{"formula": "MnGe (manganese monogermanide)", "sg": "P6_3/mmc, no. 194", "xc": "r2SCAN", "V/N [Å3/atom]": 16}
{"formula": "WAs2O7", "sg": "P2_1/c, no. 14", "xc": "r²SCAN+U", "V/N [Å3/atom]": 16}
{"formula": "β-tellurium dioxide", "xc": "HSE06", "V/N [Å3/atom]": 17, "lab value": "volume = 15.36 Å³/atom (diffraction)"}
{"formula": "TiNiPd2", "sg": "P4/mmm", "xc": "r2SCAN", "V/N [Å3/atom]": 14}
{"formula": "Ca3Cd7(OH)10Cl10", "sg": "P2/m, no. 10", "xc": "HSE06+D3", "V/N [Å3/atom]": 16}
{"formula": "BaHf3TiV7O24", "sg": "P1, no. 1", "xc": "HSE06", "V/N [Å3/atom]": 14}
{"formula": "BSe", "sg": "R3m", "xc": "r²SCAN+rVV10", "V/N [Å3/atom]": 16}
{"formula": "NiO", "sg": "Fm-3m", "xc": "r2SCAN", "V/N [Å3/atom]": 9, "lab value": "volume = 9.08 Å³/atom (diffraction)"}